SevenNet-0 (machine-learned potential) run on sodium silver iodide (Na₂AgI₃) (P-3m1), +1.6% (0001) biaxial strain, out-of-plane dimension fixed (remark: without LO-TO splitting) finished: highest-frequency Γ mode without LO–TO splitting = 150 1/cm
PBE run on MgZnAsCl, sheet, +0.5% biaxial strain in its plane finished: calculated minimum direct band gap = 1.150 eV
PBEsol run on tetragonal PbTiO3 (P4mm), +3.6% biaxial strain in the (100) plane (remark: doubtful) finished: frequency of the lowest Γ-point optical mode (negative values denote imaginary frequencies) = 65.18 1/cm
LDA run on SbI₃, 2D form, biaxial strain ε_∥ = -0.8% finished: valence band maximum below the vacuum level = 6.01 eV
rVV10 run on GePb2C2 (R3m) finished: cell parameter a = 3.893 angstrom, c lattice constant = 51.37 angstrom, ρ = 7.554 g/cm3, mean NN distance = 2.116 angstrom, shortest Ge–neighbor distance in the first coordination shell = 1.973 angstrom, longest Ge bond length in the first coordination shell = 2.484 angstrom
optB88-vdW run on intermetallic AuCuSn₂ (P-3m1) finished: mean atomic volume = 21.7 Å3/atom
rev-vdW-DF2 run on Ge₂Y₂Te₅ (P-3m1), -3% (0001) biaxial strain finished: cell parameter a = 4.167 angstrom, c lattice constant = 17.76 angstrom, ρ = 5.976 g/cm3, mean NN distance = 2.959 angstrom, shortest Ge–neighbor distance in the first coordination shell = 2.960 angstrom, longest Ge bond length in the first coordination shell = 2.984 angstrom
non-SCC DFTB (tight binding) run on 6H-SiC (P63mc), started as P63mc (form 2) finished: mean atomic volume = 10.5 Å3/atom [experiment: volume 10.36 Å³/atom (6-layer polytype, diffraction)]
PBEsol run on HfSi₃C₂Ge₂ (Cm) finished: ρ = 6.184 g/cm3, mean NN distance = 2.067 angstrom, cell parameter a = 10.05 angstrom, cell length b = 3.044 angstrom, c lattice constant = 7.686 angstrom, β (conventional cell) = 99.53 deg
PBE+D4 run on indium aluminum nitride (InAl₃N₄) (P3m1), P = 2 GPa finished: CBM effective mass = 0.27 m0
TPSS run on white tin (Sn), -3% (001) biaxial strain finished: mean atomic volume = 26.4 Å3/atom [experiment: unstrained Sn (I41/amd): volume 27.06 Å³/atom (298 K, diffraction)]
PBE run on Pb2ZrSnO6 (R3m) finished: hole eff. mass (directional harmonic avg.) = 0.840 m0
PBEsol run on intermetallic Fe₂PtPdNi₄ (Pmmm), -1% (001) biaxial strain finished: mean atomic volume = 11.8 Å3/atom
SevenNet-0 (machine-learned potential) run on CdSnO3 (Pnma) finished: relative energy vs. the C2/m polymorph = -66.42 meV/atom
PBEsol run on molybdenum tungsten sulfide (MoW₂S₉) (Cmmm), P = 4 GPa finished: cell parameter a = 8.872 angstrom, cell length b = 15.35 angstrom, c lattice constant = 4.570 angstrom, ρ = 4.013 g/cm3, mean NN distance = 2.291 angstrom, shortest W–neighbor distance in the first coordination shell = 2.285 angstrom
PBE+U run on titanium chromium iron oxide (Ti₂CrFeO₆) (P1) finished: magnetic moment = 0.00 μ_B/atom